Calculated properties

crystal & space group & case & observed & method & remark & result \\
\hline
CdMgSSe & No. 25 & N substituting for S (N_S), 1-in-8 replacement & - & r2SCAN meta-GGA & - & ΔE_sub 4.1 eV \\
FePtNi6 & No. 123 & neutral Pt antisite on the Ni site (Pt_Ni) (next to 4 Fe and 8 Ni), 32-atom supercell & - & DFT (PBEsol) & - & density of electronic states g(E) within roughly 0.4 eV on either side of the Fermi level 1.186 states/eV per atom; spin polarization near the Fermi level -47.30 %; net spin magnetic moment per cell 26.91 μ_B; largest local magnetic moment (spin contribution) 2.793 μ_B \\
t-selenium & - & neutral vacancy (V_Se), vs. pure elements, 27 atoms/cell & - & DFT-LDA & doubtful: it includes the strain energy of another functional's geometry & formation energy E_f 1.5 eV \\
KSbS2(001) slab & No. 15 & 5.8 Å thick & bulk KSbS2 (C2/c): band gap = 1.67 eV (polycrystal, 300 K, database entry flagged as not calculated) & r2SCAN meta-GGA & - & computed direct band gap 1.701 eV \\
TiMoN2 & P-6m2 & Sb substituting for Mo, 25% Sb & - & DFT (PBE) & - & density of electronic states g(E) within roughly 0.4 eV on either side of the Fermi level 0.421 states/eV per atom \\
ordered In0.75Ga0.25Te & No. 6 & free-standing 2D crystal, 3 ML & - & PBEsol+D3(BJ) & doubtful & ionization potential (IP) 5.0 eV \\
tantalum disilicide & No. 70 & - & - & DFT (PBE) & - & density of electronic states g(E) within roughly 0.4 eV on either side of the Fermi level 0.299 states/eV per atom \\
GaY2N3 & No. 156 & neutral Y-site vacancy (V_Y) (site 1 of 4), 36-atom supercell & - & DFT-LDA & - & computed largest Eg near the Fermi energy 0.952 eV; computed energy separation between the highest filled and lowest empty states 0.000 eV \\
β-TiBr3 & P63/mcm & - & - & SCAN & - & density of electronic states g(E) within roughly 0.4 eV on either side of the Fermi level 0.410 states/eV per atom; spin polarization near the Fermi level 31.09 %; largest local magnetic moment (spin contribution) 0.103 μ_B \\
molybdenum ditelluride & - & free-standing 2D crystal & - & HSE06@PBE & - & conduction band minimum below the vacuum level 3.4 eV \\
Nb3Sb & P42/mmc & Ti substituting for Nb (site 2 of 2), under -1.6% of biaxial strain in the (001) plane, 16.7% Ti & - & DFT (PBEsol) & - & cell parameter a 5.151 angstrom; unit cell dimension c 5.269 angstrom; doped-site bond distance d_avg, averaged over the 14 nearest neighbours 3.009 angstrom; relative variation of the volume per atom -0.500 % \\
chalcopyrite NaPN2 & - & Sb substituting for P (Sb_P), 1-in-8 replacement & - & PBE0@PBE & - & computed largest Eg near the Fermi energy 5.646 eV; computed energy separation between the highest filled and lowest empty states 5.646 eV \\
brucite (MgH2O2) & - & free-standing 2D crystal, 5 ML & - & PBE+rVV10L & - & ionization potential (IP) 4.4 eV \\
ordered GaSe0.875S0.125 & No. 1 & neutral Se-site vacancy (V_Se) (site 6 of 7), vs. pure elements, 32 atoms/cell & - & PET-OMat-S+D3(BJ) (machine-learned potential) & - & formation energy E_f 2.8 eV \\
alpha-yttrium(10-10) slab & - & 9.3 Å thick & Y (hcp, P63/mmc): work function = 3.1 eV (polycrystal) & r2SCAN meta-GGA & - & electron work function 3.4 eV \\
ordered W0.5Mo0.5Si2(001) slab & No. 141 & 15.6 Å thick & - & DFT (PBEsol) & - & mean NN distance 2.561 angstrom; geometric slab thickness excluding atomic radii 14.17 angstrom; shortest interatomic distance 2.506 angstrom \\
Sc3BIn & R-3m & Ga substituting for B, 1 in 7 & - & DFT (PBE) & - & ΔE_sub 1.3 eV \\
sphalerite zinc telluride(110) slab & - & 17.3 Å thick & ZnTe (F-43m): electron affinity = 3.5 eV (300 K) & PBE0@PBE & - & conduction band minimum below the vacuum level 2.8 eV \\
NbSeSBr2 & No. 2 & - & - & PBE+D3(BJ) & - & harmonic average of the effective mass of holes over crystal directions 2.112 m₀ \\
SrTiGeO5 & No. 14 & Ga substituting for Ge (Ga_Ge), 1-in-4 replacement & - & RPBE & doubtful & net spin magnetic moment per cell 0.004 μ_B; largest local magnetic moment (spin contribution) 0.001 μ_B \\
InGa5Se6 & - & sheet & - & PBE+D3(BJ) & doubtful: it includes the strain energy of another functional's geometry & mixing energy relative to isostructural InSe and GaSe sheets 6.404 meV atom⁻¹ \\
cesium nickel chloride(11-20) slab & No. 194 & 7.1 Å thick & - & vdW-DF2 & - & conduction band minimum below the vacuum level 4.2 eV \\
ordered Sc0.5Al0.5N & No. 5 & - & - & DFT (PBE) & - & avg. distance from Al to its 6 NNs 2.120 angstrom \\
Zr2SiGe & P21/m & (010) surface, 5.8 Å film & - & PET-OMAD-S (machine-learned potential) & - & γ_surf 1.8 J/m² \\
Mo5B6 & No. 65 & vanadium substituting for Mo (site 1 of 3), V doping level: 10% & - & r2SCAN meta-GGA & - & cell parameter a 3.066 angstrom; lattice parameter b 22.24 angstrom; unit cell dimension c 3.142 angstrom; doped-site bond distance d_avg, averaged over the 7 nearest neighbours 2.315 angstrom; relative variation of the volume per atom -1.137 % \\
PdSeS(100) slab & No. 29 & 5.8 Å thick & bulk PdSeS (alloy, Pbca): band gap = 0.65 eV & HSE06 hybrid DFT & - & computed energy gap 1.5 eV \\
nickel germanide & - & (001)-oriented film, t ≈ 9 Å, outermost Ge atoms replaced with Si & - & WC & doubtful & density of electronic states g(E) within roughly 0.2 eV on either side of the Fermi level 0.559 states/eV per atom \\
ordered Sn0.125Si0.375Ge0.5 & No. 38 & C substituting for Ge (C_Ge) (next to 2 Si and 2 Sn), 1-in-16 replacement & - & PET-OMat-S (machine-learned potential) & - & ΔE_sub 0.9 eV \\
defect chalcopyrite zinc thiogallate & - & Cl substituting for S (Cl_S), 1-in-20 replacement & - & DFT (PBEsol) & - & ΔE_sub 1.3 eV \\
zinc iodide & - & S substituting for I (S_I) in a sheet, 1-in-24 replacement & - & DFT-LDA & - & conduction band minimum below the vacuum level 5.8 eV \\
Co2Cu & P2/m & Pd substituting for Cu, 25% Pd & - & DFT (PBEsol) & - & cell parameter a 4.386 angstrom; lattice parameter b 2.477 angstrom; unit cell dimension c 6.116 angstrom; doped-site bond distance d_avg, averaged over the 12 nearest neighbours 2.523 angstrom; relative variation of the volume per atom 3.267 % \\
HfNbO4 & No. 14 & - & - & DFT (PBE) & - & ΔEf -2.9 eV atom⁻¹ \\